{"formula": "NiCuZn2", "sg": "Pmmm", "case": "+2.4% biaxial strain in the (010) plane", "xc": "vdW-DF-cx", "density of states within about 0.2 eV of the Fermi level [states/eV per atom]": 0.392, "mean Fermi velocity [10⁵ m/s]": 6.848, "energy relative to the unstrained cell [meV/atom]": -0.783, "mean in-plane stress, positive in tension [GPa]": -0.440}
{"formula": "Hf₇Nb₂", "sg": "P6̄m2", "xc": "GGA-PBE", "density of states within about 0.2 eV of the Fermi level [states/eV per atom]": 1.011}
{"formula": "zinc telluride (ZnTe)", "sg": "F4̄3m", "xc": "r²SCAN", "remark": "without LO-TO splitting", "highest zone-center phonon frequency [cm-1]": 176, "measured": "highest zone-centre phonon 177 cm⁻¹ (zinc blende, single crystal, 300 K, off-resonance Raman)"}
{"formula": "B2 PdMn", "sg": "Pm-3m", "xc": "revPBE", "remark": "not the ground state", "density of states within about 0.2 eV of the Fermi level [states/eV per atom]": 0.514, "mean Fermi velocity [10⁵ m/s]": 6.490, "spin polarisation near the Fermi level [%]": -39.39, "largest spin moment on one atom [μB]": 4.120, "measured": "PdMn (P4/mmm): ordered moment 4.4 μB (for Mn, neutron diffraction)"}
{"formula": "barium monogermanide (BaGe)", "sg": "Cmcm", "xc": "DFT-LDA", "volume [Å³/atom]": 30.4, "measured": "volume 32.45 Å³/atom (diffraction)"}
{"formula": "tetragonal barium titanium oxide", "case": "+1.5% biaxial strain in the (100) plane, other dimensions held", "xc": "GGA-PBEsol", "energy relative to the unstrained cell [meV/atom]": 5.157, "mean in-plane stress, positive in tension [GPa]": 4.143}
{"formula": "MnFe₂Co", "sg": "Cmmm", "case": "+4.5% biaxial strain in the (100) plane", "xc": "SCAN", "density of states within about 0.2 eV of the Fermi level [states/eV per atom]": 0.666, "mean Fermi velocity [10⁵ m/s]": 4.092, "spin polarisation near the Fermi level [%]": -6.04, "largest spin moment on one atom [μB]": 2.613}
{"formula": "GaBO₂S", "sg": "Ima2", "xc": "GGA-PBEsol", "hole mass (harmonic mean over directions) [m_e]": 3.142}
{"formula": "Ru4GeSi3", "sg": "R3", "xc": "GGA-PBEsol", "volume [Å³/atom]": 13.2}
{"formula": "MnPtSe₂", "sg": "P3̄m1", "xc": "DFT-LDA", "net magnetic moment [μB/atom]": 0.00}
{"formula": "GaSbBN₃", "sg": "P3m1", "xc": "PET-OMAD-S (machine-learned potential)", "volume [Å³/atom]": 11.0}
{"formula": "Al₃GaP₄", "sg": "P4̄3m", "case": "-1.6% biaxial strain in the (111) plane", "xc": "GW (G0W0 from PBEsol)", "calculated band gap [eV]": 2.06}